{"formula": "MoO3-II", "sg": "P2_1/m", "case": "free-standing 2D crystal, 2-layer-thick film", "xc": "rev-vdW-DF2", "computed lowest direct band-gap energy E_dir [eV]": 2.558, "measured": "MoO3 (orthorhombic alpha-MoO3, Pnma): smallest direct gap 3.2 eV (nanostructure, diffuse reflectance spectroscopy)"}
{"formula": "galena (PbS)", "sg": "Fm-3m", "case": "(0 0 1) face, slab thickness = 6.0 Å", "xc": "LDA", "computed lowest direct band-gap energy E_dir [eV]": 1.592, "measured": "bulk PbS (rocksalt, Fm-3m): smallest direct gap 0.41 eV (300 K)"}
{"formula": "stishovite (SiO2)", "sg": "P4_2/mnm", "case": "(1 0 0) face, slab thickness = 8.5 Å", "xc": "HSE06@PBE", "computed lowest direct band-gap energy E_dir [eV]": 6.539, "measured": "bulk SiO2 (P42/mnm): optical gap 8.75 eV (single crystal, 290 K, optical absorption threshold)"}
{"formula": "cubic diamond (C)", "case": "(1 1 0) face, H-capped slab of thickness 6.3 Å", "xc": "GGA-PBE", "computed lowest direct band-gap energy E_dir [eV]": 2.259, "measured": "bulk C (diamond, Fd-3m): smallest direct gap 7.3 eV (298 K)"}
{"formula": "zinc-blende HgSe", "sg": "F-43m", "case": "(110) surface, 11.1 Å film", "xc": "HSE", "computed lowest direct band-gap energy E_dir [eV]": 0.947, "measured": "bulk HgSe (F-43m): band gap 0.0 eV (zero-gap material)"}
{"formula": "Bi2S3", "sg": "R-3m", "xc": "rev-vdW-DF2", "computed lowest direct band-gap energy E_dir [eV]": 0.566, "measured": "Bi2S3 (Pnma): smallest direct gap 1.7 eV (electrodeposited film)"}
{"formula": "diamond cubic Si", "sg": "Fd-3m", "case": "(111) surface, 9.4 Å film, hydrogen-capped", "xc": "r²SCAN", "computed lowest direct band-gap energy E_dir [eV]": 2.129, "measured": "bulk Si (Fd-3m): smallest direct gap 3.4 eV (300 K)"}
{"formula": "sodium lanthanum titanium oxide (NaLaTi2O6)", "sg": "I-42m", "xc": "PBEsol+U", "computed lowest direct band-gap energy E_dir [eV]": 2.447}
{"formula": "tantalum niobium oxide (TaNbO5)", "sg": "Pmn2_1", "case": "(1 0 0) face, slab thickness = 9.6 Å", "xc": "HSE", "computed lowest direct band-gap energy E_dir [eV]": 3.612}
{"formula": "rock-salt TlBr", "xc": "HSE06@PBE", "computed lowest direct band-gap energy E_dir [eV]": 2.502, "measured": "TlBr (CsCl structure, Pm-3m): smallest direct gap 3.02 eV (4.2 K, X6+ to X6-)"}
{"formula": "bronze-phase TiO2", "case": "(1 1 0) face, slab thickness = 7.2 Å", "xc": "r²SCAN", "computed lowest direct band-gap energy E_dir [eV]": 3.360, "measured": "bulk TiO2 (anatase, I41/amd): smallest direct gap 3.5 eV"}
{"formula": "Ru2GeSi", "sg": "P21", "xc": "HSE03", "remark": "doubtful: the step to a band edge, which was taken from another method's bands, may not hold here", "computed lowest direct band-gap energy E_dir [eV]": 0.623, "measured": "RuSi0.5Ge0.5 (alloy, P213): band gap 0.2 eV (electrical transport)"}
{"formula": "scandium aluminum nitride (Sc3AlN4)", "sg": "C2/m", "case": "(0 1 0) face, slab thickness = 4.6 Å", "xc": "HSEsol", "computed lowest direct band-gap energy E_dir [eV]": 1.238}